DFT results

Compound	Symmetry	Case	Method	ΔHf [eV atom⁻¹]	experimental value
trigonal YbMg2Nb6O11 (ytterbium magnesium niobium oxide)	P-3m1	-	DFT-r2SCAN	-2.7	-
tetragonal CdAl2SiP4	I-42m	-	DFT-r2SCAN	-0.5	-
orthorhombic Sn2GeRuS4	Cmc2_1	-	DFT-r2SCAN	-0.5	-
orthorhombic CrS (chromium sulfide)	Cccm	-	DFT-r2SCAN	-0.8	CrS (monoclinic, C2/c): formation enthalpy = -155.6 kJ/mol (298 K)
cubic BeIn2S4 (beryllium indium sulfide)	Fd-3m	-	r²SCAN+rVV10	-0.8	-
V3MoO6	R3	-	r²SCAN+U	-2.4	-
CaCu4Zn2	Pnma	-	DFT-r2SCAN	-0.1	-
tetragonal LaNb4O6 (lanthanum niobium oxide)	P4/mmm	-	DFT-r2SCAN	-2.6	-
tetragonal Zr4N3 (zirconium nitride)	I4/mmm	-	DFT-r2SCAN	-1.7	-
RhVO4	P21	-	r²SCANh	-1.9	-
cubic LiCaN (lithium calcium nitride)	P2_13	ISPIN = 1	DFT-r2SCAN	-0.8	LiCaN (Pnma): formation enthalpy = -217 kJ/mol (powder, high-temperature oxide melt drop solution calorimetry)
Rh4Be3Al	Im-3m	-	DFT-r2SCAN	-0.8	-
Li2CaO2	P-3m1	-	DFT-r2SCAN	-2.5	-
IrIn3	P42/mnm	-	r²SCAN+rVV10	-0.2	-
trigonal Cs8Rb9O4 (cesium rubidium oxide)	P-3	-	r²SCAN+rVV10	-0.6	-
Zr3Al3C5	P63/mmc	-	r²SCAN+rVV10	-0.7	-
orthorhombic Ba4ZnGaN4 (barium zinc gallium nitride)	Cmmm	-	optB86b-vdW	-0.6	-
orthorhombic Tl2Ta2SiBAsO12	P2_12_12_1	-	DFT-r2SCAN	-2.4	-
tetragonal intermetallic MgIr8Al7	P4/mmm	-	DFT-r2SCAN	-1.0	-
tetragonal ReFe3Si4 (rhenium iron silicide)	P4/mmm	-	DFT-r2SCAN	-0.2	-
CaIrO3-type Fe2O3	-	-	r²SCAN+U	-1.5	Fe2O3 (haematite, R-3c): formation enthalpy = -824.2 kJ/mol (298.15 K)
monoclinic CoSnNb2O8 (cobalt tin niobium oxide)	C2/m	-	r²SCAN+U	-2.5	-
orthorhombic Sr2Ga2O5 (strontium gallium oxide)	Pbca	-	DFT-HSE06	-2.4	-
orthorhombic PdBr2 (palladium bromide)	Pnma	-	DFT-r2SCAN	-0.4	PdBr2 (P21/c): formation enthalpy = -104.2 kJ/mol (298 K)
monoclinic In3S4 (indium sulfide)	Cm	-	DFT-r2SCAN	-0.7	-
orthorhombic MnSnN2 (manganese tin nitride)	Pna2_1	-	DFT-r2SCAN	-0.2	-
GeRe2O6	Pbcn	-	DFT-r2SCAN	-1.6	-
cubic ZnTe2 (zinc telluride)	Pa-3	-	r²SCAN+rVV10	-0.2	-
orthorhombic intermetallic Ca3Al4	Immm	-	r²SCAN+rVV10	-0.3	-
orthorhombic ZnSiO3	Pnma	-	DFT-r2SCAN	-2.3	ZnSiO3 (phase not stated): formation enthalpy = -1260 kJ/mol (298 K)
triclinic Hf7TiO16 (hafnium titanium oxide)	P1	-	DFT-r2SCAN	-3.7	-
tetragonal CdBe3Te4 (cadmium beryllium telluride)	I-42m	-	DFT-r2SCAN	-0.5	-